Simulation summary

At the rev-vdW-DF2 level, Te<sub>2</sub>Se (R3m, rhombohedral) (-2.4% equibiaxial strain in (0001)) shows a ΔE vs. the undeformed cell of 8.268 meV/atom and an average in-plane normal stress (+ tensile, − compressive) of -1.850 GPa. Experiment gives Al3GaN4 (alloy, P63mc) a band gap of 5.2 eV (film, doped, 295 K, photoluminescence). At the PBEsol+D3 level, Al<sub>3</sub>GaN<sub>4</sub> (C2/m, monoclinic) shows a computed E<sub>g</sub> (direct) of 3.493 eV. At the MACE-MPA-0 (machine-learned potential) level, Zn<sub>4</sub>AgInLa<sub>6</sub> (I4/mmm, tetragonal) shows an average volume per atom of 27.7 Å^3/atom. According to r²SCAN+D3(BJ), MgIn2Se4 (R-3m) has a heat of formation of -0.93 eV/atom. At the PBEsol level, PdLaCa (I4mm, tetragonal) (remark: without LO-TO splitting) shows a highest-frequency Γ mode without LO–TO splitting of 174 cm⁻¹. According to LDA, SnPb<sub>3</sub>S<sub>3</sub>Se (R3m, rhombohedral) (remark: doubtful: it includes the strain energy of another functional's geometry) has a heat of formation of -0.54 eV/atom. At the SevenNet-l3i5 (machine-learned potential) level, Nb4WCr (P4/mmm) shows a VRH shear modulus G of 28.94 GPa, an isotropic Young's modulus in the Voigt–Reuss–Hill (VRH) scheme of 82.77 GPa, an elastic modulus C<sub>11</sub> of 259.6 GPa, an elastic modulus C<sub>12</sub> of 172.5 GPa, an elastic modulus C<sub>13</sub> of 167.9 GPa and an elastic modulus C<sub>33</sub> of 241.1 GPa. According to r²SCAN+D3(BJ)-ATM, RhPd<sub>3</sub>Bi<sub>8</sub> (C2/m, monoclinic) has a D(E) averaged from about 0.4 eV below to about 0.4 eV above E<sub>F</sub> of 0.364 states/eV per atom. At the LDA+SOC level, NbNi3 (Pm-3m) shows a computed bandgap energy of 0.00 eV. According to HSE06, Ga3AlP2Sb2 (P3m1) (remark: doubtful) has a computed E<sub>g</sub> (direct) of 0.249 eV. At the r2SCAN level, CrSrO<sub>4</sub> (I4<sub>1</sub>/amd, tetragonal) shows an electron band mass of 1.47 mₑ. At the DD-RSH-CAM level, MgAs<sub>2</sub> (I4<sub>1</sub>22, tetragonal) shows a computed E<sub>g</sub> (direct) of 1.445 eV. According to r2SCAN, CdMgRb<sub>2</sub>F<sub>6</sub> (Fm-3m, cubic) (+1.5% equibiaxial strain in (001)) has an average volume per atom of 15.4 Å^3/atom. According to rVV10, Nb<sub>4</sub>TiTaSi<sub>4</sub> (P4/m, tetragonal) (-0.5% equibiaxial strain in (001)) has a D(E) averaged from about 0.2 eV below to about 0.2 eV above E<sub>F</sub> of 0.547 states/eV per atom. Experimentally, unstrained GaMnCo2 (cubic Heusler, Fm-3m) has a saturation moment per atom of 1.01 μB. At the MS-PBEl level, Heusler GaMnCo<sub>2</sub> (+3% [111] uniaxial strain) shows a total magnetic moment per atom of 1.04 μB per atom. Experimentally, In0.5Ga0.5N (alloy, wurtzite, P63mc) has a band gap of 1.75 eV (film, 295 K, optical absorption). At the HSE06 level, GaInN<sub>2</sub> (P-4m2, tetragonal) shows a computed bandgap energy of 1.38 eV. According to GFN1-xTB (tight binding), Si<sub>2</sub>SnGe (Cc, monoclinic) (+1% [001] uniaxial strain) has an average volume per atom of 24.7 Å^3/atom. According to OFR2, Cu3AsSe4 (I-42m) (-0.8% uniaxial strain along [001]) has a D(E) averaged from about 0.2 eV below to about 0.2 eV above E<sub>F</sub> of 0.324 states/eV per atom, a ΔE vs. the undeformed cell of 0.221 meV/atom and a uniaxial stress σ (positive in tension) of -0.310 GPa. According to PBEsol, Bi<sub>6</sub>Ca<sub>3</sub>Sr (C2, monoclinic) has a ρ of 7.562 g cm⁻³, a ⟨d<sub>NN</sub>⟩ of 3.267 Å, a cell parameter a of 9.070 Å, a length of lattice vector b of 9.151 Å, a unit cell dimension c of 8.835 Å and a lattice angle β of the conventional cell of 118.9 °. At the r2SCAN level, half-Heusler NiVSb (at a pressure of 2.5 GPa) shows a D(E) averaged from about 0.2 eV below to about 0.2 eV above E<sub>F</sub> of 0.766 states/eV per atom, a mean Fermi velocity ⟨v<sub>F</sub>⟩ of 1.292 10⁵ m/s, a spin polarization P close to the Fermi level of 99.02 % and a largest local magnetic moment (spin contribution) of 1.980 μB. According to HSE06, Pb<sub>2</sub>CdS<sub>3</sub> (Immm, orthorhombic) (constrained to the MgPb<sub>2</sub>S<sub>3</sub> lattice) has a computed bandgap energy of 1.00 eV. At the HSE06 level, Al<sub>2</sub>PtNb (P4/mmm, tetragonal) (+0.75% [001] uniaxial strain) shows a D(E) averaged from about 0.2 eV below to about 0.2 eV above E<sub>F</sub> of 0.345 states/eV per atom and a mean Fermi velocity ⟨v<sub>F</sub>⟩ of 5.397 10⁵ m/s. According to MS-B86bl, MoTiReS<sub>6</sub> (P3m1, trigonal) has a total magnetic moment per atom of 0.06 μB per atom. According to HISS, ZnAu<sub>3</sub> (P4/mmm, tetragonal) has a lowest zone-center optical phonon frequency (negative if imaginary) of 66.35 cm⁻¹. According to RS-DDH, ScZnRbBr<sub>6</sub> (P312, trigonal) has a computed bandgap energy of 5.49 eV. According to r²SCAN+D3(BJ), Al<sub>4</sub>O<sub>4</sub>I<sub>3</sub>Br (Cm, monoclinic) has a heat of formation of -2.14 eV/atom. In the lab, SnBaS2 (monoclinic, P21/c) shows a Debye temperature of 198 K (powder, calorimetric, heat capacity). At the PBEsol level, SnBaS<sub>2</sub> (Pm, monoclinic) shows a transverse wave speed c<sub>T</sub> in a polycrystalline solid of 2.136 km/s and a Θ<sub>D</sub> (elastic) of 235.9 K. At the r2SCAN level, La3CoSb (Pm-3m) shows an average volume per atom of 29.3 Å^3/atom. According to PBEsol, Nb<sub>2</sub>ZrSi<sub>2</sub> (P4/mbm, tetragonal) (remark: without LO-TO splitting) has a highest-frequency Γ mode without LO–TO splitting of 456 cm⁻¹. According to HSE06, SnLaZn (P4/nmm, tetragonal) has a D(E) averaged from about 0.2 eV below to about 0.2 eV above E<sub>F</sub> of 0.432 states/eV per atom. According to PET-OMAD-S (machine-learned potential), ZnNbHf<sub>2</sub> (P4/mmm, tetragonal) has an elastic modulus C<sub>44</sub> of 54.78 GPa and a Voigt-Reuss-Hill Poisson ratio ν<sub>VRH</sub> of 0.411. At the PBEsol level, AuLaSe<sub>2</sub> (C2/m, monoclinic) (-3% (001) biaxial strain, out-of-plane dimension fixed) shows a computed bandgap energy of 0.89 eV.